First-principles data

[DFT-PBE] In5AlP2As4 [Pm], -2.4% biaxial strain in the (001) plane (remark: doubtful: the gap is so narrow that the bands may be crossed or inverted): calculated band gap = 0.04 eV
[DFT (LDA)] Fe5Co3Pt2 [P4/mmm]: N(E) within ~0.2 eV of E_F = 0.920 states/eV per atom, near-E_F spin polarization = -52.79 %, max. atomic spin moment m_s = 2.761 Bohr magnetons
[PET-OMat-S (machine-learned potential)] BaPI [Cc], +0.8% biaxial strain in the (010) plane: average volume per atom = 37.4 Å3/atom
[DFT-PBE] VNbP2 [Imm2]: mean Fermi velocity ⟨v_F⟩ = 2.459 10⁵ m/s
[DFT (r2SCAN)] In3Au2Pd [Cmmm]: longest center-to-vertex distance in the In coordination polyhedron = 3.261 Å
[HSE06@PBE] ZnMgSe2 [P3m1], +0.75% uniaxial strain along [11-20]: calculated band gap = 2.46 eV
[DFT-PBE] BiNbLi2O6 [R-3], +2.25% biaxial strain in the (0001) plane, other dimensions held: mean nearest-neighbour (NN) spacing = 2.028 Å, shortest center-to-vertex distance in the O coordination polyhedron = 2.008 Å, longest center-to-vertex distance in the O coordination polyhedron = 2.162 Å
[hybrid DFT (HSE06)] ScNbO4 (scandium orthoniobate) [P-4m2], at 8 GPa: calculated band gap = 3.23 eV [lab value: ScNbO4 (monoclinic wolframite-type, P2/c) at ambient pressure: band gap = 4.8 eV (powder, UV-vis diffuse reflectance)]